First-principles data

## (100) ordered GaP<sub>0.2</sub>As<sub>0.8</sub> surface in #119, 4.0 Å thick film
r2SCAN meta-GGA results
IP: 5.47 eV

## KICl2 in C2/c
SG4 results
mean atomic volume: 39.7 Å³ per atom
lab value: KICl2 (P21/c): volume = 33.47 Å³/atom (diffraction)

## Cs3MnF7 in P4/mbm, Sr substituting for Cs (10-fold site), 1 in 12
PBE0 results
calculated widest gap in the density of states around E<sub>F</sub>: 2.743 eV
calculated E<sub>LUMO</sub> − E<sub>HOMO</sub>: 0.688 eV
total magnetization of the cell: 13 Bohr magnetons
highest spin moment of any atom: 3.098 Bohr magnetons

## Pd2Si in Fm-3m, (111) surface, 13.1 Å film
PET-OMat-S (machine-learned potential) results
specific surface energy: 1.00 J m-2